First-principles data

We ran r2SCAN on B27 FeB and found that its formation energy is -0.2 eV/atom. Experiment gives FeB (Pnma) a formation enthalpy of -71.2 kJ/mol, or -0.369 eV/atom (powder, 298 K).
When Ce3Os (Pnma) is calculated with r2SCAN, the formation energy is -0.1 eV/atom.
We ran HSE06+D3 on GeIBr (P3m1) and found that its formation energy is -0.4 eV/atom.
When NaSrLaF6 (P3) is calculated with r2SCAN, the formation energy is -4.1 eV/atom.
When HgTa2O6 (Pbcn) is calculated with HSE06, the formation energy is -2.3 eV/atom.
We ran r2SCAN on NaNi4H8 (I-4m2) and found that its formation energy is 0.0 eV/atom.
When NaCuGe (I4/mmm) is calculated with r2SCAN, the formation energy is -0.1 eV/atom.
We ran r2SCAN on CoNiGa2 (P4/mmm) and found that its formation energy is -0.3 eV/atom.
We ran r2SCAN on Zr2TiO6 (P42/mnm) and found that its formation energy is -3.5 eV/atom.
We ran r2SCAN+rVV10 on YSc3S6 (P21/m) and found that its formation energy is -2.3 eV/atom.
We ran r2SCAN on BiTaO4 (P-1) and found that its formation energy is -2.4 eV/atom.
When Sc3S4 (Cmmm) is calculated with r2SCAN, the formation energy is -2.2 eV/atom.
We ran r2SCAN+rVV10 on Ag2GaAlS4 (I-4) and found that its formation energy is -0.8 eV/atom.
We ran r2SCAN+U+rVV10 on CaCu2O2 (I41/amd) and found that its formation energy is -1.6 eV/atom.
We ran r2SCAN on Sr2MgGe2N2 (P21/m) and found that its formation energy is -0.6 eV/atom.
We ran r2SCAN+rVV10 on Sr4Cu3Si (P-6m2) and found that its formation energy is -0.2 eV/atom.
When Ba3Ru2O7 (I4/mmm) is calculated with r2SCAN, the formation energy is -2.2 eV/atom.
We ran r2SCAN on TbCuOS (P4/nmm) and found that its formation energy is -2.3 eV/atom.
We ran r2SCAN on calcite-type ScBO3 and found that its formation energy is -3.3 eV/atom.
When ZrWMo (Imma) is calculated with r2SCAN, the formation energy is -0.1 eV/atom.
When Tb2IrZn (P21/m) is calculated with r2SCAN, the formation energy is -0.7 eV/atom.
When Sc4ZrN5 (I4/m) is calculated with r2SCAN, the formation energy is -2.2 eV/atom.
We ran r2SCAN on Zr3Cd2O (P4132) and found that its formation energy is -1.0 eV/atom.
We ran r2SCAN on ZrCrAs2 (P63mc) and found that its formation energy is -0.8 eV/atom.
When CuAlGeSe4 (I-4) is calculated with r2SCAN, the formation energy is -0.6 eV/atom.
When InTa7O19 (P-6c2) is calculated with r2SCAN+rVV10, the formation energy is -3.0 eV/atom.
We ran r2SCAN on BaMg5Au3 (Cmcm) and found that its formation energy is -0.5 eV/atom.
When corundum-type In2S3 is calculated with r2SCAN+rVV10, the formation energy is -0.8 eV/atom. As measured, In2S3 (I41/amd) has a formation enthalpy of -355.8 kJ/mol (298 K).
When ScGaO3 (R-3) is calculated with r2SCAN, the formation energy is -2.9 eV/atom.
When Fe5Cu4 (I4/mmm) is calculated with r2SCAN, the formation energy is 0.1 eV/atom.
When Sr2Pd2Sn (Fdd2) is calculated with r2SCAN, the formation energy is -0.8 eV/atom.
We ran vdW-DF3-opt2 on Pt5Ag7 (P-3m1) and found that its formation energy is 0.0 eV/atom.